First-principles data

According to r2SCAN meta-GGA, a (101)-oriented film of CuTh2 (thickness ≈ 9 Å, Au substituted for the outermost Cu) has a D(E) averaged from about 0.2 eV below to about 0.2 eV above EF of 1.201 states/eV per atom.
At the r2SCAN meta-GGA level, the (10-10) surface of NiAs-type CrTe [P63/mmc] (10.5 Å film) shows a magnetic moment per atom of 1.99 μB per atom.
At the DFT (PBEsol) level, the (110) surface of beta-mercury sulfide [F-43m] (film thickness 4.2 Å) shows an ionisation energy of 5.54 eV. Measurements on HgS (phase not stated) find an ionisation energy of 5.9 eV (photoelectric threshold).
At the vdW-DF2 level, the (100) surface of rutile VO2 [P42/mnm] (6.8 Å film) shows a D(E) averaged from about 0.2 eV below to about 0.2 eV above EF of 0.381 states/eV per atom, a spin polarization near the Fermi level of 97.11 % and a maximum local spin moment of 1.475 Bohr magnetons.
At the SevenNet-0 (machine-learned potential) level, a neutral O vacancy (site 1 of 4) in Lu2Si4TaNbO16 [P-4m2] (24-atom cell, from the pure elements) shows a formation energy of 5.21 eV.
At the r²SCAN+D3(BJ) level, a two-dimensional (2D) nanosheet of beta-gallium selenide [P63/mmc] (layer number N = 1) shows an ionisation energy of 6.09 eV. Experimentally, GaSe (phase not stated) has an ionisation energy of 5.4 eV.
At the r²SCAN+rVV10 level, the (001) surface of rock-salt MgS [Fm-3m] (13.1 Å film) (remark: doubtful: it includes the strain energy of another functional's geometry) shows an E_surf of 0.65 J/m².
At the DFT (PBE) level, Sn2HfGeO8 [P2/m] shows a directionally averaged hole effective mass (harmonic mean) of 1.772 m_e.
According to HSE06@PBE, a two-dimensional (2D) nanosheet of Ga2Te2ClI [P2/m] (2-layer-thick film) has an ionisation energy of 6.23 eV.
According to DFT-LDA, a two-dimensional (2D) nanosheet of ScAlO3 [P3m1] (layer number N = 1) (remark: doubtful: it includes the strain energy of another functional's geometry) has a heat of formation of -3.40 eV per atom.
According to DFT (PBE), a (100)-oriented film of BeLiAs (~9 Å thick, indexed on the ordered crystal's axes, outermost Li replaced by Zn) has a vacuum work function of 4.32 eV.
According to DFT (PBEsol), the (010) surface of GaLi2 [Cmcm] (film thickness 9.4 Å) has a vacuum work function of 3.61 eV.
At the DFT (PBEsol) level, the (100) surface of TiSiO4 [Cmmm] (15.6 Å film) shows an average nearest-neighbor distance of 1.799 Å, a slab thickness between the outermost nuclei of 15.08 Å and a separation of the closest pair of atoms of 1.690 Å.
At the DFT (PBE) level, the (11-20) surface of ScInNP [R3m] (film thickness 5.6 Å) shows an ionisation energy of 4.84 eV.
According to revPBE+D3(BJ), 6R-PbI2 [R-3m] has a directionally averaged hole effective mass (harmonic mean) of 0.658 m_e.
At the HSE06 hybrid DFT level, Nb substituting for Hf (site 2 of 3) in Hf3ZrS7Se [P1] (1 in 6) (remark: doubtful) shows a net spin magnetisation per cell of 1 Bohr magnetons and a maximum local spin moment of 0.664 Bohr magnetons.
At the DFT (PBE) level, Sn3SiO8 [R-3] shows a heat of formation of -1.68 eV per atom.
At the DFT (PBE) level, CuP2 (copper diphosphide) [P21/c] shows a cell volume per atom of 16.4 Å^3/atom. Measurements on it find a volume of 16.14 Å³/atom (diffraction).
According to r2SCAN meta-GGA, the (110) surface of Sn4Ni3 [C2/m] (film thickness 11.6 Å) (remark: doubtful: it includes the strain energy of another functional's geometry) has an E_surf of 1.19 J/m².
According to DFT (PBEsol), the (111) surface of vacancy-ordered double perovskite WRb2Cl6 (film thickness 22.7 Å) has an average nearest-neighbor distance of 2.603 Å, a slab thickness between the outermost nuclei of 19.83 Å and a separation of the closest pair of atoms of 2.360 Å.
According to DFT (PBE), the (10-10) surface of Os [P63/mmc] (14.2 Å film) has a theoretical bandgap energy of 0.00 eV. When bulk Os (P63/mmc) is measured, the band gap is 0 eV (a metal, no gap).
According to DFT (PBEsol), a neutral Ti antisite on the W site (TiW) (next to 4 Nb, 6 Si and 2 W) in NbW2TiSi4 [Pmm2] (relative to the pure elements, supercell of 32 atoms) has a formation energy of -1.27 eV.
At the DFT (PBEsol) level, Ge substituting for Sb (4-fold site) in beta-SbO2 [C2/c] (1 in 12) shows a substitutional energy of 1.10 eV.
According to DFT-LDA, a S substitutional on Br (SBr) (site 4 of 12) in Nb2LiNaBr12 [Pc] (1 in every 24 substituted) (remark: doubtful: it includes the strain energy of another functional's geometry) has a substitutional energy of 2.20 eV.